Task: estimate the GFN1-xTB (tight binding) result for SnSi4C5 (space group #44) (+1% biaxial strain in the (001) plane, other dimensions held) (remark: doubtful).
Answer: directionally averaged hole effective mass (harmonic mean) 0.821 m0

Task: estimate the PBE result for Ge5SSeTe3 (space group #8).
Answer: directionally averaged hole effective mass (harmonic mean) 0.241 m0

Q: What does r2SCAN give for BaSrMn2O6 (space group #187) (+2.4% uniaxial strain along [1-100]) (remark: not the ground state; doubtful)?
A: The directionally averaged hole effective mass (harmonic mean) is 3.189 m0.

Q: What does PBE give for YScAl2N4 (space group #166) (remark: doubtful: the gap is so narrow that the bands may be inverted)?
A: The directionally averaged hole effective mass (harmonic mean) is 0.408 m0.

Task: estimate the PBEsol result for GeSi9 (space group I-4m2) (+1.6% uniaxial strain along [100]) (remark: doubtful: the gap is so narrow that the bands may be inverted).
Answer: directionally averaged hole effective mass (harmonic mean) 0.210 m0

Task: estimate the PBEsol result for YSc3GaN5 (space group R3m) (remark: doubtful: the gap is so narrow that the bands may be inverted).
Answer: directionally averaged hole effective mass (harmonic mean) 0.601 m0

Task: estimate the PBE result for SnGeSiN4 (space group #6) (remark: doubtful).
Answer: directionally averaged hole effective mass (harmonic mean) 1.678 m0

Task: estimate the PBEsol result for beta-tin nitride (-4.5% uniaxial strain along [0001], other dimensions held) (remark: doubtful: the gap is so narrow that the bands may be inverted).
Answer: directionally averaged hole effective mass (harmonic mean) 1.585 m0

Task: estimate the PBE+D3(BJ) result for silica (space group #5) (-2% uniaxial strain along [010]).
Answer: directionally averaged hole effective mass (harmonic mean) 4.591 m0

Task: estimate the PBEsol result for 4H-BaMnO3 (space group P63/mmc) (+3% biaxial strain in the (11-20) plane) (remark: not the ground state).
Answer: directionally averaged hole effective mass (harmonic mean) 1.806 m0, maximum site-projected spin moment 2.426 μB, total energy per atom referenced to zero strain 18.77 meV per atom and mean biaxial stress (tension positive) 7.738 GPa
Experiment gives BaMnO3 (P63cm) an ordered moment of 1.31 μB (for Mn, at 1.7 K, by neutron diffraction, on a powder).

Task: estimate the r2SCAN result for Ba2TiSnO6 (space group #123) (-1.2% uniaxial strain along [001]) (remark: doubtful).
Answer: directionally averaged hole effective mass (harmonic mean) 1.218 m0

Q: What does PBE give for a freestanding sheet of yttrium chloride (remark: doubtful)?
A: The directionally averaged hole effective mass (harmonic mean) is 3.508 m0.

Q: What does rSCAN give for TiGeSi2O8 (space group #71)?
A: The directionally averaged hole effective mass (harmonic mean) is 1.466 m0.

Q: What does LDA give for Zn6STe5 (space group #8)?
A: The directionally averaged hole effective mass (harmonic mean) is 0.196 m0.

Task: estimate the optB88-vdW result for Pb3ZrSn2O9 (space group #99).
Answer: directionally averaged hole effective mass (harmonic mean) 1.116 m0

Task: estimate the LDA result for PtPdSe2S2 (space group #14) (+1.6% biaxial strain in the (001) plane, other dimensions held).
Answer: directionally averaged hole effective mass (harmonic mean) 0.713 m0

Task: estimate the revTPSS result for TlReS4 (space group #141) (at 1 GPa).
Answer: directionally averaged hole effective mass (harmonic mean) 0.616 m0

Task: estimate the PBE+D3(BJ) result for lithium formate monohydrate (LiCH3O3) (-0.5% biaxial strain in the (001) plane) (remark: doubtful).
Answer: directionally averaged hole effective mass (harmonic mean) 5.267 m0

Task: estimate the PBEsol result for Ca2AuN (space group Fm-3m) (remark: doubtful: the gap is so narrow that the bands may be inverted).
Answer: directionally averaged hole effective mass (harmonic mean) 0.231 m0

Q: What does r2SCAN give for HfTi3O8 (space group #65) (+1.5% biaxial strain in the (100) plane)?
A: The directionally averaged hole effective mass (harmonic mean) is 2.197 m0, the total energy per atom referenced to zero strain is 8.578 meV per atom and the mean biaxial stress (tension positive) is 8.428 GPa.

Task: estimate the r2SCAN+rVV10 result for WMoS3Se (space group #8) (+0.75% biaxial strain in the (100) plane).
Answer: directionally averaged hole effective mass (harmonic mean) 0.720 m0

Q: What does BLYP+D3(BJ) give for theta-aluminum oxide (+1.6% uniaxial strain along [010])?
A: The directionally averaged hole effective mass (harmonic mean) is 3.810 m0.

Q: What does LAK give for Ge7Se6Te (space group C2/m)?
A: The directionally averaged hole effective mass (harmonic mean) is 0.069 m0.

Task: estimate the PBE result for Al2CS (space group R3m).
Answer: directionally averaged hole effective mass (harmonic mean) 0.482 m0, Hill-averaged shear modulus GH 58.21 GPa, E_Hill 143.1 GPa, elastic tensor component C11 217.7 GPa and elastic tensor component C12 60.73 GPa

Task: estimate the LDA+U result for AsBiO4 (space group Cmcm).
Answer: directionally averaged hole effective mass (harmonic mean) 0.590 m0

Q: What does PBEsol give for In2GaAlP4 (space group #160)?
A: The directionally averaged hole effective mass (harmonic mean) is 0.215 m0.

Q: What does vdW-DF-C09 give for In4Te2SeS (space group P3m1) (-0.75% biaxial strain in the (0001) plane) (remark: doubtful: the gap is so narrow that the bands may be inverted)?
A: The directionally averaged hole effective mass (harmonic mean) is 0.081 m0.

Task: estimate the r2SCAN result for PtGeO2 (space group #99) (remark: doubtful).
Answer: directionally averaged hole effective mass (harmonic mean) 1.188 m0

Task: estimate the PBEsol result for MgAl4GeN6 (space group #8) (on the lattice of MgAl4ZrN6).
Answer: directionally averaged hole effective mass (harmonic mean) 0.645 m0

Q: What does r2SCAN give for LuBiGa2O6 (space group #123) (remark: doubtful)?
A: The directionally averaged hole effective mass (harmonic mean) is 1.858 m0.

Q: What does PBE give for NaAgH2O2 (space group P21212) (+3% uniaxial strain along [100], other dimensions held) (remark: doubtful: the k-points may have missed a band edge, or a crossing of bands)?
A: The directionally averaged hole effective mass (harmonic mean) is 1.656 m0.

Task: estimate the r2SCAN result for ZrSn2GeO8 (space group Cmm2).
Answer: directionally averaged hole effective mass (harmonic mean) 1.635 m0